crystal & symmetry & case & functional & remark & volume [Å³ per atom] & lab value \\
\hline
Mo2TiSe3Te3 & Cm & - & rev-vdW-DF2 & - & 23.5 & - \\
triclinic C2H18CdN2O12S2 & P-1, #2 & - & PET-OMat-S+D3(BJ) (machine-learned potential) & - & 9.0 & volume 9.09 Å³/atom (293 K, diffraction) \\
monoclinic Ca3MgZn2N2As2 & Pm, #6 & - & PET-OMat-S (machine-learned potential) & - & 18.8 & - \\
tetragonal TaAu3 & I4/mmm, #139 & - & DFT-PBEsol & - & 16.9 & - \\
Ti2MnFe & Fm-3m & - & DFT (LDA) & doubtful & 12.1 & - \\
orthorhombic AgZn5 & Cmmm, #65 & under biaxial strain of -2.4% in the (001) plane & DFT-PBEsol & - & 14.1 & - \\
triclinic ordered Sr0.5Ca0.5Sn0.5Ge0.5Se2 & P1, #1 & - & PET-OMAD-S (machine-learned potential) & - & 26.8 & - \\
Sc2S & P63mc & - & MS0 & - & 20.9 & - \\
triclinic C18H8B2N4O4 & P-1, #2 & under 2 GPa & r²SCAN+rVV10 & - & 9.8 & C18H8B2N4O4 (P-1) at ambient pressure: volume 11.64 Å³/atom (173 K, diffraction) \\
TiRhPdGa & F-43m & - & DFT-r2SCAN & - & 14.6 & - \\
rhombohedral RuCo2AgCu4 & R-3m, #166 & - & DFT-r2SCAN & - & 12.5 & - \\
triclinic C28H26N4S4 & P-1, #2 & under 4.5 GPa & rVV10 & doubtful: the cell isn't fully relaxed & 8.4 & C28H26N4S4 (P-1) at ambient pressure: volume 10.55 Å³/atom (133 K, diffraction) \\
rhombohedral Cu4ZnGa3 & R-3m, #166 & - & DFT-HSE06 & - & 13.5 & - \\
monoclinic ZrV3Co4Ge4 & Pm, #6 & - & DFT-r2SCAN & - & 13.3 & - \\
orthorhombic Ba5Mg & Cmmm, #65 & - & HISS & - & 58.1 & - \\
tetragonal Cu2HgTiS4 & I-42m, #121 & uniaxial [100] strain of +2.25% & DFT-HSE06 & - & 20.5 & - \\
rhombohedral CdBi2S4 & R-3m, #166 & - & rev-vdW-DF2 & - & 24.4 & - \\
L12 MnPt3 & - & parallel spin configuration & DFT-PBEsol & - & 14.5 & MnPt3 (Pm-3m): volume 14.83 Å³/atom (diffraction) \\
tetragonal YSc2GaC & P4/mmm, #123 & - & MACE-MPA-0 (machine-learned potential) & - & 19.5 & - \\
tetragonal AuCu3 & I4/mmm, #139 & uniaxial [001] strain of +1.5% & DFT-r2SCAN & - & 13.1 & unstrained AuCu3 (Pm-3m): volume 13.08 Å³/atom (diffraction) \\
orthorhombic NaTaF3 & Imma, #74 & - & DFT-PBEsol & doubtful: the cells may be in different spin or electronic states, so their differences needn't come from the stated change & 12.2 & - \\
tetragonal PbSrTi2O6 & P4/mmm, #123 & under 6 GPa & LAK & - & 12.1 & - \\
rhombohedral Hf2Sn2C3O & R-3m, #166 & under 15 GPa & r²SCAN+SOC & - & 12.3 & - \\
C6H4F4Br2Bi2 & P-1 & - & rVV10 & - & 17.0 & - \\
tetragonal MnRu5Ga4 & P4/mmm, #123 & - & BEEF-vdW & - & 13.9 & - \\
orthorhombic ordered LaCuAl0.5In0.5Ga2 & Pmm2, #25 & under biaxial strain of -1.5% in the (100) plane & DFT-HSE06 & - & 19.7 & - \\
monoclinic C5H13Cl3N2Zn & P21, #4 & under 2 GPa & PET-MAD-S 1.6+D3(BJ) (machine-learned potential) & - & 9.6 & C5H13Cl3N2Zn (P21) at ambient pressure: volume 11.21 Å³/atom (293 K, diffraction) \\
tetragonal PdPtAuZn & I4/mmm, #139 & - & AM05 & - & 14.8 & - \\
monoclinic Zr6CN5 & C2/m, #12 & uniaxial [010] strain of -2% & vdW-DF2 & - & 13.0 & - \\
CoAlCl6 & C2/m & - & optB88-vdW & - & 21.2 & - \\
tetragonal MgPd4Ag4 & I4/mmm, #139 & under biaxial strain of +1.5% in the (110) plane & DFT-r2SCAN & - & 16.2 & - \\
cubic Cd3SbBr3 & Pm-3m, #221 & under biaxial strain of -3.6% in the (111) plane & PET-MAD-S 1.6 (machine-learned potential) & - & 27.2 & - \\